{"compound": "AgMgInS3", "space_group": "Cm", "method": "optB88-vdW+U", "theoretical bandgap [eV]": 0.65}
{"compound": "ordered GeS0.5Te0.5", "space_group": "R3m", "system": "at 4 GPa", "method": "r²SCAN0", "theoretical bandgap [eV]": 1.02}
{"compound": "ordered BaScAs0.75P0.25", "space_group": "I4mm", "method": "r2SCAN", "theoretical bandgap [eV]": 0.00}
{"compound": "LaYPtRh", "space_group": "Amm2", "method": "HSE06", "theoretical bandgap [eV]": 0.00}
{"compound": "GaAl2PAs2", "space_group": "P3m1", "system": "at 2 GPa", "method": "DD-r²SCANH", "theoretical bandgap [eV]": 2.03}
{"compound": "ordered HgTe0.5Se0.5", "space_group": "Pmn2_1", "method": "HSE06+D3(BJ)", "theoretical bandgap [eV]": 0.68}
{"compound": "CaNi3B", "space_group": "P4mm", "system": "on the lattice of CaPt3B", "method": "HSE06", "theoretical bandgap [eV]": 0.00}
{"compound": "ordered Sc0.5Al0.5N", "space_group": "I4_1/amd", "system": "at 4 GPa", "method": "RS-DDH", "theoretical bandgap [eV]": 1.92}
{"compound": "Mg2TiO4", "space_group": "Imma", "method": "HSE06", "theoretical bandgap [eV]": 5.23}
{"compound": "Cs2AuI", "space_group": "R3m", "method": "HSE06", "theoretical bandgap [eV]": 3.44}
{"compound": "BFCl2", "space_group": "Cmcm", "system": "at 3 GPa", "method": "TASK", "theoretical bandgap [eV]": 6.69}
{"compound": "MgCdPt2In2", "space_group": "P-4m2", "system": "+2% biaxial strain in the (001) plane, other dimensions held", "method": "HSEsol", "theoretical bandgap [eV]": 0.00}
{"compound": "TaTiSi2", "space_group": "Amm2", "system": "on the lattice of ZrTiSi2", "method": "rev-vdW-DF2", "theoretical bandgap [eV]": 0.00}
{"compound": "Pb3SnS2Se2", "space_group": "Cmmm", "method": "HISS+SOC", "remark": "doubtful: the gap is so narrow that the bands may be crossed or inverted", "theoretical bandgap [eV]": 0.14}
{"compound": "CaF2", "space_group": "Fm-3m", "method": "HLE16", "theoretical bandgap [eV]": 9.25, "observed": "band gap 11.8 eV"}
{"compound": "ordered Ge0.1Si0.9", "space_group": "Imm2", "method": "GW (G0W0@PBE)", "theoretical bandgap [eV]": 0.95}
{"compound": "Cd2MnS3", "space_group": "P6_3mc", "method": "PBEsol+DMFT", "remark": "not the ground state", "theoretical bandgap [eV]": 1.75}
{"compound": "ordered LiMg0.5Zn0.5As", "space_group": "P-4m2", "system": "2 + 2 superlattice", "method": "GW (G0W0@HSE06)", "theoretical bandgap [eV]": 1.96}
{"compound": "SrHN", "space_group": "I4mm", "method": "r²SCANh", "theoretical bandgap [eV]": 2.97}
{"compound": "AuSiAs", "space_group": "R3m", "method": "PBE0", "theoretical bandgap [eV]": 1.92}
{"compound": "ordered Mg0.5Cd0.5Te", "space_group": "P-4m2", "method": "HSE06", "theoretical bandgap [eV]": 2.31}
{"compound": "m-HfO2", "method": "HSE06", "theoretical bandgap [eV]": 5.69, "observed": "band gap 5.7 eV (monoclinic)"}
{"compound": "LiSb3O4Cl2", "space_group": "Amm2", "system": "+1% biaxial strain in the (100) plane", "method": "PBE0", "theoretical bandgap [eV]": 3.63}
{"compound": "Pb2CdSnSe4", "space_group": "R3m", "system": "+0.8% uniaxial strain along [0001]", "method": "DD-PBE0", "theoretical bandgap [eV]": 0.52}
{"compound": "Cu2SiSe2Te", "space_group": "Imm2", "method": "r2SCAN", "theoretical bandgap [eV]": 0.34}
{"compound": "CaMgIn", "space_group": "P4/nmm", "system": "at 2 GPa", "method": "r2SCAN", "theoretical bandgap [eV]": 0.00}
{"compound": "chalcopyrite CuAlS2", "space_group": "I-42d", "system": "+1% uniaxial strain along [001]", "method": "HSE06", "theoretical bandgap [eV]": 3.17, "observed": "unstrained CuAlS2 (I-42d): band gap 3.58 eV (single crystal, A exciton series limit, low temperature, exciton reflectivity)"}
{"compound": "CaRuSi2", "space_group": "P4/mmm", "method": "WC", "theoretical bandgap [eV]": 0.00}
{"compound": "Ti4AuGaC2", "space_group": "P-6m2", "method": "BEEF-vdW", "theoretical bandgap [eV]": 0.00}
{"compound": "ordered In0.25Ga0.75Sb", "space_group": "R3m", "method": "HSE06", "theoretical bandgap [eV]": 0.34, "observed": "In0.25Ga0.75Sb (alloy, F-43m): band gap 0.5 eV (polycrystal, 300 K, electrical and optical)"}
{"compound": "Cd3TeS2", "space_group": "C2", "method": "PBEsol", "theoretical bandgap [eV]": 0.40}
{"compound": "Ba2In2O5", "space_group": "P2_1/c", "method": "LDA", "theoretical bandgap [eV]": 1.89, "observed": "Ba2In2O5 (Ima2): optical gap 2.94 eV (at an unstated temperature, by diffuse reflectance spectroscopy, on a polycrystal)"}